Compound, Space group, Case, Method, Result, experiment
orthorhombic NbW2MoS8, No. 25, -, r2SCAN+D3(BJ), lattice constant a 3.213 Å; lattice constant b 12.20 Å; lattice constant c 5.567 Å; density 6.186 g/cm³; mean distance to the nearest neighbour 2.412 Å; shortest distance from S to its first shell of neighbours 2.404 Å, -
orthorhombic ScAlNb2O8, No. 21, -, DFT-r2SCAN, lattice constant a 5.469 Å; lattice constant b 9.846 Å; lattice constant c 5.481 Å; density 4.340 g/cm³; mean distance to the nearest neighbour 1.947 Å, -
hexagonal RuMoCN, No. 187, -, DFT-PBEsol, lattice constant a 2.867 Å; lattice constant c 11.09 Å; density 9.383 g/cm³; mean distance to the nearest neighbour 2.132 Å, -
rhombohedral InGa2AlO6, No. 146, +0.5% axial strain in the [1-100] direction, DFT-r2SCAN, lattice constant a 5.087 Å; lattice constant c 13.63 Å; density 6.174 g/cm³; mean distance to the nearest neighbour 1.935 Å; shortest distance from O to its first shell of neighbours 1.907 Å; longest distance from O to its first shell of neighbours 2.275 Å, -
SnGeTe2, C2/m, -0.75% biaxial strain in the (100) plane, DFT-r2SCAN, lattice constant a 22.70 Å; lattice constant b 4.337 Å; lattice constant c 7.598 Å; density 6.301 g/cm³; mean distance to the nearest neighbour 3.019 Å; shortest distance from Sn to its first shell of neighbours 3.046 Å, -
Cu3VSeS3, R3m, +1.5% biaxial strain in the (0001) plane, DFT-r2SCAN, lattice constant a 7.866 Å; lattice constant c 9.108 Å; density 4.254 g/cm³; mean distance to the nearest neighbour 2.247 Å; shortest distance from Cu to its first shell of neighbours 2.272 Å; longest distance from Cu to its first shell of neighbours 2.752 Å, -
monoclinic Cs2LiCo3F12, No. 12, -, PBE+U, lattice constant a 12.46 Å; lattice constant b 7.432 Å; lattice constant c 7.256 Å; β of the conventional cell 123.5 °, -
orthorhombic TiRuIr2O8, No. 35, -, DFT-PBE, lattice constant a 6.454 Å; lattice constant b 6.494 Å; lattice constant c 6.223 Å; density 8.421 g/cm³; mean distance to the nearest neighbour 1.975 Å; shortest distance from O to its first shell of neighbours 1.966 Å, -
cubic perovskite RbZnF3, Pm-3m, -, DFT-PBE, lattice constant a 4.188 Å; density 4.699 g/cm³; mean distance to the nearest neighbour 2.267 Å; shortest distance from Rb to its first shell of neighbours 2.961 Å; longest distance from Rb to its first shell of neighbours 2.961 Å, a = 4.122 Å
Ta3Sn, Pm-3n, -, DFT-PBEsol, lattice constant a 5.260 Å; density 15.09 g/cm³; mean distance to the nearest neighbour 2.708 Å, a = 5.278 Å (X-ray diffraction)
monoclinic Pt2Pd2GeSi3, No. 6, -, DFT-PBEsol, lattice constant a 5.612 Å; lattice constant b 3.561 Å; lattice constant c 6.028 Å; density 10.47 g/cm³; mean distance to the nearest neighbour 2.438 Å; β of the conventional cell 90.03 °, -
hafnium indium carbide MAX phase, -, -, DFT-PBE, lattice constant a 3.324 Å; lattice constant c 14.88 Å; density 11.29 g/cm³; mean distance to the nearest neighbour 2.493 Å; shortest distance from C to its first shell of neighbours 2.271 Å; longest distance from C to its first shell of neighbours 2.271 Å, "a = 3.304 Å (powder, X-ray diffraction), density = 11.57 g/cm³ (theoretical density from lattice parameters)"
monoclinic Sc3Zn2CdGa3O12, No. 8, -2% axial strain in the [010] direction, DFT-PBEsol, lattice constant a 5.768 Å; lattice constant b 9.706 Å; lattice constant c 8.847 Å; density 5.358 g/cm³; mean distance to the nearest neighbour 1.974 Å; shortest distance from Zn to its first shell of neighbours 1.939 Å, -
vacancy-ordered double perovskite cesium hexachlorotungstate(IV), -, -, DFT-PBE, lattice constant a 10.57 Å; density 3.726 g/cm³; mean distance to the nearest neighbour 2.692 Å, "a = 10.27 Å (K2PtCl6 type, X-ray powder diffraction)"
orthorhombic Lu2Dy2Ni2C5, No. 25, -, DFT-PBE, lattice constant a 3.584 Å; lattice constant b 11.50 Å; lattice constant c 3.669 Å, -
monoclinic Ge2SSe, No. 11, biaxially strained by +1.2% in the (001) plane, rev-vdW-DF2, lattice constant a 4.409 Å; lattice constant b 3.838 Å; lattice constant c 10.74 Å; density 4.685 g/cm³; mean distance to the nearest neighbour 2.496 Å; shortest distance from Ge to its first shell of neighbours 2.444 Å, -